DFT results

With DFT (PBE), we obtain for monoclinic hafnium silicate (C2/m) (on the lattice of HfTiO4) a ⟨d_NN⟩ of 1.892 angstrom and a ⟨d⟩ from the Si site to its 6 NNs of 1.899 angstrom.

Calculations on FeNbS4 (P-6m2) with rev-vdW-DF2 yield a computed energy band gap of 0.00 eV.

Calculations on MgTaNbO6 (P-421m) (-1.6% uniaxial strain along [001]) with DFT (PBEsol) yield an E(ε) − E(0) of 2.966 meV per atom and a uniaxial stress σ (positive in tension) of -5.257 GPa.

With DFT (PBE), we obtain for Hf3TiO8 (I-42m) (remark: doubtful: it includes the strain energy of another functional's geometry) a ΔH_f of -3.32 eV atom⁻¹.

Calculations on antiperovskite La3InC with DFT (PBEsol) yield a theoretical density of 6.538 g/cc, a ⟨d_NN⟩ of 2.798 angstrom, a lattice parameter a of 5.168 angstrom and a ⟨d⟩ from the La site to its 2 NNs of 2.584 angstrom. When it is measured, a = 5.2 Å (powder X-ray diffraction).

With DFT (r2SCAN), we obtain for rhombohedral Cr1 In1 O6 Zn3 (R3m) a computed E_g sampled on the k-grid (possibly larger than the full-zone gap, set to 0 when less than 0.1 eV) of 0.00 eV.

Calculations on rhombohedral Ag2 Al1 Cu2 (R3m) with EAM (force field) yield an atomic volume of 15.1 Å³ per atom.

Calculations on monoclinic Al2 Ga1 In1 N4 (Pm) with DFT (LDA) yield a computed energy band gap of 1.72 eV.

With vdW-DF-C09, we obtain for orthorhombic cesium peroxide (Immm) (+2% biaxial strain in the (100) plane) an E(ε) − E(0) of 3.538 meV per atom and an average in-plane stress (σ_xx + σ_yy)/2 (tensile > 0) of 1.169 GPa.

Calculations on orthorhombic Al1 B2 Ga3 N6 (Amm2) with rev-vdW-DF2 yield a lattice parameter a of 6.619 angstrom, a unit cell dimension b of 2.901 angstrom, a lattice parameter c of 15.76 angstrom, a theoretical density of 3.751 g/cc, a ⟨d_NN⟩ of 1.638 angstrom and a distance from aluminum to the closest atom in its first coordination shell of 1.771 angstrom.

With DFT (r2SCAN), we obtain for cubic cobalt orthogermanate (Fd-3m) a computed energy band gap of 0.00 eV. In experiments on Co2GeO4 (Fd-3m), the band gap is 3.16 eV (diffuse reflectance).

With SevenNet-0 (machine-learned potential), we obtain for ScInO3 (Pm-3m) a ΔH_f of -1.82 eV atom⁻¹.

With DFT (r2SCAN), we obtain for InGaO3 (R-3) (+1% biaxial strain in the (0001) plane) an electron effective mass of 0.20 m0.

Calculations on Rh2O3(II)-type gallium oxide (+2.4% biaxial strain in the (001) plane) with SevenNet-0 (machine-learned potential) yield an E(ε) − E(0) of 11.84 meV per atom and an average in-plane stress (σ_xx + σ_yy)/2 (tensile > 0) of 7.718 GPa.

With DFT (LDA), we obtain for tetragonal Ag2 Lu1 (I4/mmm) a N(E) within ~0.2 eV of E_F of 0.361 states/eV per atom and an average band velocity magnitude at E_F of 6.589 10⁵ m/s.

Calculations on alpha-bismuth (+1.5% shear strain between [1-100] and [0001]) with revPBE+D3(BJ) (remark: doubtful: the k-mesh, or the interpolation on it, may be too coarse) yield a N(E) within ~0.2 eV of E_F of 0.060 states/eV per atom.